DFT results

| Formula | Symmetry | measured | Method | Bulk modulus B_0 [GPa] |
|---|---|---|---|---|
| Sc3Bi2Te | #194 | - | r2SCAN | 65 |
| MgAgAs-type LuPtSb | - | - | r2SCAN+rVV10 | 120 |
| omega-zirconium | #191 | bulk modulus 104 GPa (ultrasonic interferometry at 6.9-10.9 GPa) | r2SCAN | 97 |
| La2RhSi | #38 | - | r2SCAN | 66 |
| TiTa3N4 | #221 | - | r2SCAN | 341 |
| Au2TiAl | #225 | - | r2SCAN+rVV10 | 162 |
| KPtN | #131 | - | r2SCAN | 75 |
| In32P31S | #215 | - | r2SCAN+rVV10 | 67 |
| PbSb2Te4 | #166 | - | r2SCAN+rVV10 | 33 |
| Ba3Pt2Sb3 | #189 | - | r2SCAN | 39 |
| titanium digermanide | #63 | - | r2SCAN | 116 |
| SrGaGeH | #156 | - | r2SCAN | 53 |
| L12 NbRh3 | - | - | r2SCAN | 274 |
| Rb2HgSiSe4 | I-42m | - | r2SCAN | 23 |
| CuHf6N4 | #166 | - | r2SCAN | 209 |
| HgInSbTe | #160 | - | r2SCAN+rVV10 | 44 |
| NaMg4Pd5 | P4/mmm | - | PBEsol | 82 |
| Sr3Ag8 | Immm | - | r2SCAN | 47 |
| Ti8AlC4 | #194 | - | r2SCAN | 144 |
| NdPt4Hg | #216 | - | r2SCAN | 173 |
| MgHf3N4 | #65 | - | r2SCAN | 247 |
| Ag2Ta4O11 | R-3c | - | r2SCAN | 187 |
| PrAgGa | Imm2 | - | r2SCAN | 71 |
| Sr4Ca11AgO16 | #139 | - | r2SCAN | 108 |
| tantalum triselenide | #11 | - | r2SCAN+rVV10 | 49 |
| Li5Ni7O12 | #1 | - | r2SCAN | 145 |
| ZrCu6Si2 | P4/mmm | - | r2SCAN+rVV10 | 162 |
| MgSb4O8 | P-1 | - | r2SCAN | 78 |
| ordered Mn2Ga0.5Al0.5 | #2 | - | r2SCAN | 84 |
| NbS3 | P21/m | - | r2SCAN+D4 | 35 |
| YNi2Si | #62 | - | PBEsol | 142 |
| Fe12As5 | #155 | - | r2SCAN | 121 |